Calculated properties

crystal; space group; case; theory; result; lab value
monoclinic ZrTiSe4; No. 10; La at the Zr position (La_Zr), +2.4% biaxial strain in the (100) plane, 1/4 doping; DFT-r2SCAN; density of states within about 0.4 eV of the Fermi level 0.178 states/eV per atom; -
rhombohedral B4N3P; No. 166; two-dimensional structure, 5 ML; PBE+D3(BJ); cleavage energy 0.32 J/m2; -
hexagonal TaW2HfSe8; No. 187; -; PBE+D3(BJ); density of states within about 0.4 eV of the Fermi level 0.307 states/eV per atom; -
monoclinic H2MnO2; No. 12; Cu at the Mn position (Cu_Mn), on 1 of 6 sublattice sites; rev-vdW-DF2; "lattice constant a 5.674 Å; lattice constant b 3.308 Å; lattice constant c 4.610 Å; mean distance from the doped site to its 6 nearest neighbours 2.202 Å; change in volume per atom -1.475 %"; -
sinoite (Si2N2O); -; (010) face, film thickness 11.1 Å; PBE0@PBE; electron affinity 2.69 eV; -
tetragonal TaNbTe8 (100) surface; No. 89; film thickness 6.6 Å; DFT-PBE; work function 4.71 eV; -
InTaP2Br2; -; sheet; DFT-PBE; electron affinity 5.36 eV; -
alpha-Ti; No. 194; neutral H in an interstitial position (H_i), pure-element reservoirs, 36-atom supercell; DFT-PBE; defect formation energy -0.40 eV; -
trigonal MgZnSe2; No. 156; -; DFT-PBE; "lattice constant a 4.141 Å; lattice constant c 20.39 Å"; -
Ga2AlN3; Imm2; (010) surface, 9.5 Å film; DFT-r2SCAN; computed band gap 2.43 eV; Ga2AlN3 (alloy, P63mc): band gap 4.09 eV (film, photoluminescence peak)
Os3Sn15O14; Cm; -; DFT-r2SCAN; "lattice constant a 12.46 Å; lattice constant b 7.128 Å; lattice constant c 13.01 Å; β of the conventional cell 108.5 °"; -
face-centered cubic Ag (001) surface; -; film thickness 14.2 Å; DFT-PBEsol; density of states within about 0.2 eV of the Fermi level 0.241 states/eV per atom; -
Bi2Sb2S3Se3; Cm; -; PBE+D3(BJ); "lattice constant a 6.956 Å; lattice constant b 4.013 Å; lattice constant c 18.71 Å; density 6.375 g/cm³; mean distance to the nearest neighbour 2.784 Å; mean distance from Se to its 3 nearest neighbours 2.931 Å"; -
trigonal AlBN2 (11-20) surface; No. 156; film thickness 12.8 Å; DFT-PBEsol; ionization energy 4.52 eV; -
berndtite (SnS2); No. 164; two-dimensional structure, 2 ML; PBE+D3(BJ); ionization energy 6.72 eV; SnS2 (P-3m1): ionisation energy 6.44 eV (single crystal, 300 K, slight surface contamination, possible band bending, XPS)
triclinic LuScSiGeO7; No. 1; -; MACE-MPA-0 (machine-learned potential); energy of formation -3.08 eV/atom; -